DFT results

compound	symmetry	system	functional	volume per atom [Å^3/atom]	expt.
Cu(AsF6)F	Imma	-	DFT-r2SCAN	14	-
Cu2OsBr6	R-3	-	r²SCAN+rVV10	25	-
C22H24Er2O16	P-1	-	r²SCAN+rVV10	9	-
LiTi3S6	P-3m1	-	r²SCAN+rVV10	18	-
LaNi2As2	P4/nmm	-	DFT-r2SCAN	17	-
molybdenyl nitrate	P2_1/c	-	r²SCAN+rVV10	13	-
Pt0.619Nb0.381Se2	P-3m1	chemically disordered alloy	r²SCAN+rVV10	22	-
chalcopyrite copper aluminum ditelluride	-	-	r²SCAN+rVV10	27	-
Hf0.625Cr0.375O2	P2_1/c	chemically disordered alloy	DFT-r2SCAN	11	-
CaAuP	P6_3/mmc	-	DFT-r2SCAN	21	volume = 20.47 Å³/atom (diffraction)
CoTeO4	P2/m	-	r²SCAN+U+rVV10	12	-
SnTaSe4	C2/m	-	r²SCAN+rVV10	25	-
Mo0.125W0.875O3	P2_1/c	chemically disordered alloy	DFT-r2SCAN	13	-
Y3ScO6	R-3	-	DFT-r2SCAN	14	-
BaScGe	P4/nmm	-	r²SCAN+rVV10	29	-
V0.5Rh0.5O2	Pmma	chemically disordered alloy	r²SCAN+U	10	-
Fe3P	I-4	-	DFT-r2SCAN	11	-
MgSi0.5Ge0.5P2	I-42d	chemically disordered alloy	DFT-r2SCAN	21	-
CaV0.125Ti0.875O3	Pnma	random alloy	r²SCAN+U	11	-
Bi12Ti0.667Sn0.333O20	I23	chemically disordered alloy	DFT-r2SCAN	16	-
MnMoN2	P6_3/mmc	-	DFT-r2SCAN	10	-
ordered GaSb0.25As0.75	P-43m	-	r²SCAN+rVV10	24	-
10H-zinc sulfide	-	-	DFT-r2SCAN	20	volume = 19.76 Å³/atom (10-layer polytype, diffraction)
YNb0.65Ta0.35O4	C2/c	chemically disordered alloy	DFT-r2SCAN	12	-
TiV3O8	Cm	-	DFT-r2SCAN	11	-
rock-salt barium oxide	Fm-3m	-	DFT-r2SCAN	21	-
CuAlTe1.25S0.75	I-42d	chemically disordered alloy	r²SCAN+rVV10	23	-
RuAl0.233Ga0.767	Pm-3m	chemically disordered alloy	DFT-r2SCAN	13	-
RuSi0.233Sc0.767	Pm-3m	chemically disordered alloy	DFT-r2SCAN	15	-
In2RuI8	C2/m	-	r²SCAN+rVV10	39	-
KRh2P2	I4/mmm	-	DFT-r2SCAN	20	volume = 19.59 Å³/atom (diffraction)
Gd0.75Y0.25TaO4	C2/c	random alloy	DFT-r2SCAN	13	-